DFT results

With r²SCAN, we obtain for La2LuAlO6 [R-3] an enthalpy of formation of -3.65 eV/atom.
With HSE06, we obtain for FeRhSrB<sub>2</sub> [#119] (remark: doubtful: a missing or small moment may come from starting with too little spin, or none; without LO-TO splitting) a highest Γ-point phonon frequency of 693 cm⁻¹.
Experiment gives Bi2Se3 (R-3m) an electronic permittivity of 29 (in the basal plane, 298 K, from oscillator fit, free-carrier term separated, infrared reflectance). Calculations on Bi<sub>2</sub>Se<sub>3</sub> [#114] with GGA-PBEsol (remark: doubtful) yield a mean electronic dielectric constant ε<sub>∞</sub> of 17.49 and a mean long-wavelength refractive index of 4.182.
As measured, unstrained NbYO4 (fergusonite, tetragonal, I41/a) has a density of 5.7 g/cm³ (natural mineral). As measured, unstrained NbYO4 (fergusonite-(Y), scheelite type, I41/a) has a = 5.16, c = 10.89 Å. With r²SCAN, we obtain for tetragonal NbYO<sub>4</sub> [#88] (+1.5% [001] uniaxial strain) a lattice parameter a of 5.184 Å, a unit cell dimension c of 11.15 Å, a ρ of 5.450 g/cm^3, a mean NN distance of 1.949 Å, a minimum first-shell coordination distance d<sub>min</sub> of O of 1.872 Å and a longest O–X distance (X = first-shell neighbor) of 1.872 Å.
With PBEsol+DMFT, we obtain for Co<sub>2</sub>ZrCa [#123] (constrained to the CaZrIr<sub>2</sub> lattice) a calculated E<sub>g</sub> of 0.00 eV.
Calculations on Ga<sub>2</sub>BAlN<sub>3</sub>As [#6] with SCAN yield a CBM effective mass of 0.22 m_e.
Calculations on SnAl<sub>2</sub>Ru<sub>3</sub> [#164] with optB88-vdW (remark: doubtful: it includes the strain energy of another functional's geometry) yield an enthalpy of formation of -0.39 eV/atom.
Calculations on Ti<sub>3</sub>C<sub>2</sub> [#166] with r²SCAN yield an enthalpy of formation of -0.90 eV/atom.
With r²SCAN, we obtain for BiCo<sub>4</sub>Mn<sub>4</sub>Sb<sub>3</sub> [#215] (remark: doubtful) an enthalpy of formation of -0.08 eV/atom.
Calculations on FeVF<sub>6</sub> [#148] (+2% (0001) biaxial strain) with r²SCAN yield a net spin moment of 0.38 μ_B/atom.
With LDA, we obtain for ZnPd<sub>2</sub>MgCa [#119] (remark: doubtful: it includes the strain energy of another functional's geometry) an enthalpy of formation of -0.55 eV/atom.
Calculations on ZnCaSe<sub>2</sub> [#166] with GGA-PBEsol yield a CBM effective mass of 0.32 m_e.
With rVV10, we obtain for LiSe<sub>5</sub>S<sub>3</sub> [#1] a mean atomic volume of 24.4 A^3/atom.
As measured, TiNa2F6 (P-3m1) has a volume of 13.93 Å³/atom (diffraction). With rMS-RPBEl, we obtain for TiNa<sub>2</sub>F<sub>6</sub> [#162] a mean atomic volume of 14.2 A^3/atom.
Calculations on InZnCuBa [#160] with r²SCAN+SOC yield a mean atomic volume of 26.2 A^3/atom.
With LDA, we obtain for stannite ZnCu<sub>2</sub>GeS<sub>4</sub> (-1.5% (001) biaxial strain) a min. optical phonon freq. at Γ (imag. as negative) of 83.34 cm⁻¹.
Calculations on AuNi [#129] (at p = 4 GPa) with r²SCAN yield a min. optical phonon freq. at Γ (imag. as negative) of 76.81 cm⁻¹.
Calculations on ordered PtS<sub>0.6</sub>SeTe<sub>0.4</sub> [#156] (at p = 8 GPa) with HSE06+D3(BJ) yield a N(E) within ~0.4 eV of E<sub>F</sub> of 0.223 states/eV per atom.
With optB88-vdW, we obtain for Cu<sub>4</sub>Rh [#87] an enthalpy of formation of 0.03 eV/atom.
Calculations on Mo<sub>2</sub>WS<sub>2</sub>Se<sub>4</sub> [#8] (+2.4% [010] uniaxial strain) with mBJ yield a calculated direct gap E<sub>g</sub>,dir of 1.369 eV.
Calculations on GaY<sub>4</sub>N<sub>5</sub> [#12] with GGA-PBEsol yield a CBM effective mass of 0.24 m_e.
Calculations on Cu<sub>2</sub>BaO<sub>2</sub> [#141] (at p = 9 GPa) with r²SCAN (remark: doubtful: the differences between the cells may be largely numerical noise or rounding) yield a min. optical phonon freq. at Γ (imag. as negative) of 25.99 cm⁻¹.
With PET-OMat-S (machine-learned potential), we obtain for ordered InP<sub>0.2</sub>As<sub>0.4</sub>Sb<sub>0.4</sub> [#44] a mean atomic volume of 31.6 A^3/atom.
With r²SCAN, we obtain for TiNbSi [#69] a room-temperature resistivity of 31.8 micro-ohm cm.